Computed values

We ran HSE06@PBE on rhombohedral BiAlO3 [R3c] and found that its calculated band gap E_g is 4.24 eV.
When ZnO [P4/mmm] ((001) plane strained biaxially by -2%) is calculated with rev-vdW-DF2, the calculated band gap E_g is 0.00 eV. Experiment gives unstrained ZnO (hexagonal) a band gap of 3.3 eV (298 K, direct, approximate).
When Al4Te2SeS [P3m1] is calculated with PBE+D3(BJ), the calculated band gap E_g is 0.91 eV.
When ScAl3N4 [P3m1] is calculated with HSE06 hybrid DFT, the calculated band gap E_g is 4.35 eV.
When Ga4Se3S [P3m1] is calculated with HSE06 hybrid DFT, the calculated band gap E_g is 1.79 eV.
When InGa2AlO6 [R3] ((0001) plane strained biaxially by -1%) is calculated with HSE06@PBE, the calculated band gap E_g is 4.15 eV.
We ran GGA-PBEsol on TaNbC2 [P-6] (-2.4% biaxial strain in the (0001) plane, other dimensions held) and found that its calculated band gap E_g is 0.00 eV.
When KAgWCl6 [F-43m] is calculated with r2SCAN meta-GGA, the calculated band gap E_g is 0.00 eV.
We ran PBE0@PBE on HgCd3S3Se [P3m1] and found that its calculated band gap E_g is 1.59 eV.
We ran SCAN on In2AgCuCl8 [P-4] (with the lattice vectors of Sc2AgCuCl8) and found that its calculated band gap E_g is 1.51 eV.
When AgPt3Au2 [C2] is calculated with optB86b-vdW, the calculated band gap E_g is 0.00 eV.
We ran r2SCAN meta-GGA on Li2TaNbS6 [R-3] (remark: doubtful: so small a gap may close between the k-points) and found that its calculated band gap E_g is 0.07 eV.
When half-Heusler TiPtGe (biaxially strained by +1.6% in the (001) plane, cell otherwise fixed) is calculated with HSE06 hybrid DFT, the calculated band gap E_g is 1.54 eV.
We ran GW (G₀W₀@PBE) on GaAl3As4 [Pm] and found that its calculated band gap E_g is 1.78 eV. Measurements on Ga0.25Al0.75As (alloy, F-43m) find a band gap of 2.0 eV (300 K, indirect, Schottky barrier photoresponse).
When NaZnHCl2 [Pmmm] (at 5 GPa) is calculated with DFT-LDA, the calculated band gap E_g is 1.91 eV.
When rock-salt LiF is calculated with HSE03, the calculated band gap E_g is 11.95 eV. In the lab, it shows a band gap of 13.6 eV (direct, at zone centre).
We ran GW (G₀W₀@PBE) on NaMgHBr2 [Pmmm] (at 1 GPa) and found that its calculated band gap E_g is 5.75 eV.
We ran GLLB-SC on FeB2 [Pnma] ((010) plane strained biaxially by +1%) and found that its calculated band gap E_g is 0.78 eV.
We ran HSE06 hybrid DFT on RbCl [Fm-3m] (with the lattice vectors of KCl) and found that its calculated band gap E_g is 6.96 eV. Experimentally, unstrained RbCl (NaCl type, Fm-3m) has a band gap of 8.2 eV.
We ran SCAN on MgAl2 [Fd-3m] ((001) plane strained biaxially by +1.5%) and found that its calculated band gap E_g is 0.00 eV.
When Cu4SnSiO8 [P2/m] ((001) plane strained biaxially by -3%) is calculated with GGA-PBE, the calculated band gap E_g is 0.00 eV.
We ran HSE06 hybrid DFT on Cd3ZnS2Se2 [P3m1] and found that its calculated band gap E_g is 1.74 eV.
We ran GGA-PBE on D023 Pd3In and found that its calculated band gap E_g is 0.00 eV.
We ran PBE0@PBE on a two-dimensional (2D) nanosheet of Al2InGaTeSe3 and found that its calculated band gap E_g is 3.23 eV.
When MgSiN2 [R3m] ((0001) plane strained biaxially by +3%) is calculated with GW (G₀W₀@PBEsol), the calculated band gap E_g is 2.61 eV. Experiment gives unstrained MgSiN2 (wurtzite-type superstructure, orthorhombic, Pna21) a band gap of 5.6 eV (powder, X-ray absorption and emission spectroscopy).
We ran optB88-vdW on SnCl4 [P2/c] and found that its calculated band gap E_g is 1.87 eV.
When Pd2Na [P63/mmc] ((0001) plane strained biaxially by -2.4%) is calculated with GGA-PBE, the calculated band gap E_g is 0.00 eV.
We ran GW (G₀W₀@PBE) on GaAs [R-3m] and found that its calculated band gap E_g is 0.70 eV. In experiments on GaAs (cubic, F-43m), the band gap is 1.42 eV (direct).
We ran HSE03 on Sc2InN3 [P-3m1] and found that its calculated band gap E_g is 1.94 eV.
When HfTe2 [P-3m1] (-1.2% uniaxial strain along [0001]) is calculated with LDA (VWN), the calculated band gap E_g is 0.00 eV.
When MoNbAg2Al4 [Pmm2] (biaxially strained by -2.4% in the (100) plane, cell otherwise fixed) is calculated with GGA-PBE, the calculated band gap E_g is 0.00 eV.
When Pt2TlS3 [P-3m1] (+1.5% biaxial strain in the (0001) plane, other dimensions held) is calculated with HSE06@PBE, the calculated band gap E_g is 1.66 eV.